Task: estimate the HSE06 result for ZnHg3STe3 (space group R3m, #160).
Answer: computed smallest direct gap 0.506 eV and orientationally averaged effective hole mass (harmonic average) 0.207 m_e

Q: What does DD-r2SCANH give for SnCs2Cl5I (space group I4mm, #107) (on the lattice of Cs2GeCl5I)?
A: The computed smallest direct gap is 4.029 eV.

Q: What does r2SCAN+rVV10+SOC give for Ce2N2Se (space group P-3m1, #164)?
A: The computed smallest direct gap is 1.121 eV.

Task: estimate the MS1 result for Cd3S2Te (space group Imm2, #44).
Answer: computed smallest direct gap 0.910 eV

Task: estimate the TASK result for SrWO4 (space group P2/c).
Answer: computed smallest direct gap 4.350 eV

Task: estimate the B3LYP result for Mg2CdZnO4 (space group P4mm).
Answer: computed smallest direct gap 4.062 eV

Task: estimate the PBEsol result for Cu2TlCsBr3Cl (space group P1, #1) (+1.2% biaxial strain in the (001) plane).
Answer: computed smallest direct gap 2.638 eV

Q: What does DSH give for Tl3SO4F (space group P-43m, #215)?
A: The computed smallest direct gap is 5.516 eV.

Measurements on unstrained ZnO (wurtzite, P63mc) find a band gap of 3.37 eV (bulk).
Task: estimate the HISS result for wurtzite ZnO (space group P63mc) (-0.5% uniaxial strain along [1-100]).
Answer: computed smallest direct gap 3.468 eV, E_strained − E_unstrained 0.132 meV/atom and uniaxial stress σ (positive in tension) -0.712 GPa

As measured, In0.5Ga0.5N (alloy, wurtzite, P63mc) has a band gap of 1.75 eV (film, 295 K, optical absorption).
Q: What does evGW@r2SCAN give for InGaN2 (space group P3m1)?
A: The computed smallest direct gap is 1.376 eV.

Q: What does HSE06 give for Au2Cs3Br (space group Immm, #71)?
A: The computed smallest direct gap is 3.282 eV.

Q: What does HSE06 give for SrH2GeO2BrCl (space group Cm, #8)?
A: The computed smallest direct gap is 3.944 eV.